DFT results

With r2SCAN, we obtain for the (10-17) surface of Ba3Sc4O9 (space group R-3) a surface energy of 1.12 J/m2.

With r2SCAN, we obtain for Ne at an interstitial site (Ne$_{i}$) in m-zirconium oxide a binding energy of one added Ne atom of -2.55 eV, a volume that one added Ne atom takes up of 6.0 Å³ and a change of the cell's net moment with one Ne atom added of 0.00 μB.

Calculations on chalcopyrite SnBeP$_{2}$ with r2SCAN yield a binding energy of a hydrogen-like donor of 42.7 meV, an orbital radius of a hydrogen-like donor of 13.7 Å and a static permittivity that screens a point charge of 11.7.

With r2SCAN, we obtain for Cu$_{2}$Pd$_{5}$Li (space group I4/mmm) a net moment of 0.00 μB/atom.

With the study of doping limits (r2SCAN, against HSE06's band edges), we obtain for Al$_{2}$GeTe (space group I$\bar{4}$2d) a n-type doping limit below the conduction-band bottom of 0.276 eV and a p-type doping limit above the valence-band top of 0.21 eV.

Calculations on interstitial Cl in ScZrN (space group P-6m2) with r2SCAN yield a binding energy of one added Cl atom of 1.96 eV, a volume that one added Cl atom takes up of 14.2 Å³ and a change of the cell's net moment with one Cl atom added of 1.28 μB.

With r2SCAN, we obtain for Zn$_{2}$Ni$_{5}$Si(100) (space group Cmmm) (NSP calculation) a surface energy of 1.91 J/m2.

With HSE06, we obtain for ScOI (space group Pmmn) a theoretical band gap of 3.13 eV.

Calculations on Ni2Te4Br (space group C2/m) with r2SCAN+rVV10 yield a net moment of 0.00 μB/atom.

With r2SCAN, we obtain for BaGe$_{7}$N$_{10}$(010) (space group Pc) a surface energy of 1.68 J/m2.

Calculations on Cd2Mn3O8 (space group C2/m) with r2SCAN+U (remark: the magnetic order is undecided) yield a largest atomic moment of 2.67 μB, a magnetisation of 0.72 T and a lead of parallel spins over the best other order of 0.0 meV per magnetic atom.

Calculations on Y2Te5 (space group Cmcm) with HSE06 yield a density of 6.44 g/cm³ and an energy above competing phases of 22 meV/atom.

With r2SCAN+rVV10, we obtain for HgMgSe$_{2}$ (space group P$\bar{4}$m2) a net moment of 0.00 μB/atom.

Calculations on Pd3Pb2As (space group Cmc21) with r2SCAN yield a volume of 20.1 Å³/atom. In experiments on it, the volume is 19.69 Å³/atom (diffraction).

With r2SCAN+rVV10, we obtain for In$_{4}$GeSb$_{2}$Te (space group I$\bar{4}$2m) an energy of formation of -0.20 eV/atom.

With r2SCAN, we obtain for Nb$_{4}$SrRaN$_{8}$ (space group P$\bar{3}$1m) a shear modulus of 41 GPa and a Young's modulus of 107 GPa.

With PBEsol, we obtain for V8C7 (space group P4332) a density of 5.83 g/cm³, an energy above competing phases of 4 meV/atom and a states at Fermi level of 0.47 per eV per atom. As measured, it has a density of 5480 kg/m³ (cubic).

With r2SCAN+rVV10, we obtain for Ti3PdZn2 (space group P4mm) an elongation of the equilibrium shape of 1.02, a flatness of the equilibrium shape of 1, a share of the equilibrium shape on its main form of face of 34 %, a mean surface energy of the equilibrium shape of 2.08 J/m², a formation energy of a 5 nm particle of -0.102 eV per atom and a sphericity of the equilibrium shape of 0.95.

Calculations on SnHgCu$_{2}$Te$_{2}$S$_{2}$ (space group P1) with r2SCAN+rVV10 yield a density of 6.35 g/cm³, an energy above competing phases of 56 meV/atom and a cohesive energy of 3.21 eV/atom.

Calculations on PdErAs (space group P6$_{3}$/mmc) with r2SCAN (remark: 4f moments left out) yield a net moment of 0.00 μB/atom.

Calculations on Ga$_{2}$Au$_{2}$Ba(102) (space group Pnma) with r2SCAN yield a work function of 2.61 eV.

With r2SCAN, we obtain for CaYAlO$_{4}$ (calcium yttrium aluminate) (space group Cmcm) an electronic permittivity by r2SCAN of 3.84.

With r2SCAN+rVV10, we obtain for SrGe$_{2}$ (strontium digermanide) (space group P$\bar{3}$m1) a net moment of 0.00 μB/atom.

With RPBE, we obtain for the (110) surface of Heusler Co2TiSn (space group Fm-3m) an adsorption energy of O by RPBE of -1.325 eV.

Calculations on Pb$_{3}$BaO$_{4}$ (space group P$\bar{6}$2c) with r2SCAN+rVV10 yield a shear modulus of 21 GPa and a Young's modulus of 52 GPa.

Calculations on GaYTe$_{3}$ (space group Cmc2$_{1}$) with rev-vdW-DF2 yield a density of 5.30 g/cm³ and an energy above competing phases of 45 meV/atom.

With r2SCAN, we obtain for a neutral Y-site vacancy (V$_{Y}$) in Mn$_{2}$YO$_{5}$ (space group Pbam) (Y-rich chemical potentials) a defect formation energy of 11.38 eV.

With r2SCAN+rVV10, we obtain for InSe (indium(II) selenide) (space group I4/mmm) a volume of 24.6 Å³/atom.

With HSEsol, we obtain for Y3Ru(PO4)4 (space group P1) an energy of formation of -2.80 eV/atom.

Calculations on NiZnSi$_{2}$O$_{6}$ (space group C2/c) with r2SCAN+rVV10 (remark: the magnetic order is undecided) yield a largest atomic moment of 1.68 μB, a magnetisation of 0.22 T and a lead of parallel spins over the best other order of -1 meV per magnetic atom.

Calculations on Bi$_{2}$MoO$_{10}$Te$_{2}$ (space group C2/c) with r2SCAN+rVV10 yield a density of 7.21 g/cm³, an energy above competing phases of -7 meV/atom and a cohesive energy of 4.52 eV/atom.

With r2SCAN, we obtain for SnBa$_{15}$O$_{4}$F$_{24}$(20$\bar{3}$) (space group Cm) a surface energy of 0.39 J/m2.